Calculated properties

1. BeCu2SiS4 (I-42m, tetragonal): PET-OMAD-S (machine-learned potential) V/N 16 A^3/atom
2. Ba5Ta4O15 (P-3m1, trigonal), -1.6% axial strain in the [1-100] direction: GGA-PBEsol V/N 14 A^3/atom [lab value: unstrained Ba5Ta4O15 (P-3m1): volume 14.23 Å³/atom (diffraction)]